{"formula": "hexagonal perovskite Ba₅Ta₄O₁₅", "xc": "RPBE", "remark": "of the electrons alone, at long wavelengths", "optical index n": 2.15, "double refraction": 0.124}
{"formula": "zhangpeishanite (barium fluorochloride)", "xc": "vdW-DF-cx", "enthalpy of formation [eV/atom]": -3.5}
{"formula": "monoclinic MoO2", "sg": "P21/c", "xc": "r2SCAN", "local spin moment on Mo [μB]": 0.00}
{"formula": "boron subphosphide", "sg": "R3̄m, #166", "case": "single point on the r2SCAN geometry", "xc": "an optimally tuned hybrid", "calculated smallest direct band-gap energy E_g,dir [eV]": 3.71}
{"formula": "Rb₃Sb₂Br₉", "sg": "P3̄m1, #164", "xc": "vdW-DF2", "unit cell dimension a [Å]": 7.995, "unit cell dimension c [Å]": 9.944, "experiment": "a = 7.939, c = 9.718 Å (diffraction)"}
{"formula": "lithium zinc phosphate", "sg": "Cc, #9", "xc": "r²SCANh", "enthalpy of formation [eV/atom]": -2.4}
{"formula": "monoclinic TlGaSe2", "sg": "C2/c", "xc": "r²SCAN+rVV10", "mean atomic volume [Å^3/atom]": 28, "experiment": "volume = 28.00 Å³/atom (diffraction)"}
{"formula": "stannite copper cadmium tin selenide", "sg": "I4̄2m, #121", "case": "single point on the r2SCAN geometry", "xc": "HSE06", "calculated band gap E_g [eV]": 0.6, "experiment": "band gap = 0.96 eV (tetragonal)"}